Experimentally, bulk TlS (α-NaFeO2 type, R-3m) has an optical gap of 1.0 eV (normal conditions, approximate, optical absorption). According to DFT-PBEsol, a TlSe-type thallium monosulfide(100) slab (3.8 Å thin film) has a calculated smallest direct gap of 1.228 eV. According to DFT (LDA), the (010) surface of In3P2As [Cc] (6.3 Å film) has a calculated smallest direct gap of 0.928 eV. According to HISS, Mo3S2SeTe3 [Cm, monoclinic] has a calculated smallest direct gap of 1.753 eV. At the HSEsol level, a sheet of Hf2S3Se [P-3m1] (2 layers) shows a calculated smallest direct gap of 1.520 eV. According to DFT (LDA), a β-potassium tetrahydroborate(001) slab (13.0 Å thin film) has a calculated smallest direct gap of 5.351 eV. At the DFT-HSE06 level, CaHfN2 [R-3m, rhombohedral] shows a calculated smallest direct gap of 2.343 eV. At the r2SCAN+D3(BJ) level, a freestanding sheet of BiS3Sb3Te3 [Pm, monoclinic] (2-layer-thick film) shows a calculated smallest direct gap of 0.672 eV. At the DFT-HSE06 level, a dizinc stannate(110) slab [Cmmm, orthorhombic] (9.6 Å thin film) shows a calculated smallest direct gap of 3.203 eV. At the sX-LDA level, a freestanding sheet of ordered GeS0.25Se0.75 [P2_1/m, monoclinic] (2-layer-thick film) shows a calculated smallest direct gap of 1.510 eV. According to DFT (LDA), an AgGaMg2S4(100) slab [I-42m, tetragonal] (11.4 Å thin film) has a calculated smallest direct gap of 1.528 eV. In experiments on Mg2GeO4 (spinel, Fd-3m), the optical gap is 5.1 eV (film, spectroscopic ellipsometry). According to DFT-HSE06, the (010) surface of Mg2GeO4 [Pbam] (9.0 Å film) has a calculated smallest direct gap of 5.066 eV. According to HISS, a H2SSeY2(11-20) slab [P-3m1, trigonal] (7.5 Å thin film) has a calculated smallest direct gap of 3.368 eV. According to DFT-HSE06, a CuS4SrTa(010) slab [P2_1/m, monoclinic] (8.3 Å thin film) has a calculated smallest direct gap of 3.327 eV. According to DFT-HSE06, a LiPSr(11-20) slab [P-6m2, hexagonal] (6.4 Å thin film) has a calculated smallest direct gap of 0.688 eV. According to DFT-HSE06, Mg2Zn3Se5 [I-4m2] has a calculated smallest direct gap of 2.736 eV. At the HISS level, a ScSe2(001) slab [C2/m, monoclinic] (20.9 Å thin film) shows a calculated smallest direct gap of 2.307 eV. In experiments on bulk CdO (Fm-3m), the smallest direct gap is 2.28 eV. According to HSE12, the (0001) surface of CdO [P63/mmc] (7.1 Å film) has a calculated smallest direct gap of 2.126 eV. At the HISS level, a Bi3SbTe6(010) slab [P2_1/m, monoclinic] (8.6 Å thin film) shows a calculated smallest direct gap of 1.488 eV. According to DFT-HSE06, a Cd2Hg2MgS5(100) slab [I-4m2, tetragonal] (6.2 Å thin film) has a calculated smallest direct gap of 2.132 eV. According to DFT-HSE06, BaSiSr [F-43m, cubic] has a calculated smallest direct gap of 0.584 eV. At the HISS level, Mg2GeSiO6 [P21/c] shows a calculated smallest direct gap of 7.478 eV. According to vdW-DF3-opt2, a silver orthosilicate(001) slab [P4_2/n, tetragonal] (4.6 Å thin film) has a calculated smallest direct gap of 0.633 eV. At the DFT-HSE06 level, a STe2Zn3(010) slab [Imm2, orthorhombic] (12.4 Å thin film) shows a calculated smallest direct gap of 2.311 eV. Experimentally, Al0.6Ga0.4N (alloy, wurtzite, P63mc) has a band gap of 4.72 eV (film, 295 K, optical transmission). According to DFT-HSE06, the (100) surface of Ga2Al3N5 [C2/m] (9.8 Å film) has a calculated smallest direct gap of 3.518 eV. At the DFT (LDA) level, the (100) surface of Ca4BiTe2I [I4/mmm] (12.7 Å film) shows a calculated smallest direct gap of 1.224 eV. According to evGW0@r2SCAN, a freestanding sheet of CoI3 [R-3, rhombohedral] (1-layer) has a calculated smallest direct gap of 3.077 eV. At the DFT-HSE06 level, an O6Sr2TiZr(100) slab [I4/m, tetragonal] (8.4 Å thin film) shows a calculated smallest direct gap of 4.490 eV. At the TASK level, the (10-11) surface of GeSi5 [R32] (11.1 Å film, hydrogen-capped) shows a calculated smallest direct gap of 2.172 eV. According to HSE06+D3, a sheet of SrS2O6 [R3] (3 layers) (remark: doubtful: the cells may differ in a second way, such as a distortion that only some of them made, so their differences needn't come from the stated change) has a calculated smallest direct gap of 7.176 eV. At the DFT-r2SCAN level, a CaO8Ti2W(010) slab [C2/m, monoclinic] (9.6 Å thin film) shows a calculated smallest direct gap of 2.265 eV. At the DFT-HSE06 level, a (100) film of CaAl2Se4 (about 7 Å thick (on the ordered crystal's own axes)) shows a calculated smallest direct gap of 3.951 eV. At the HISS+SOC level, Sr2VN3 [C2/c] shows a calculated smallest direct gap of 3.027 eV.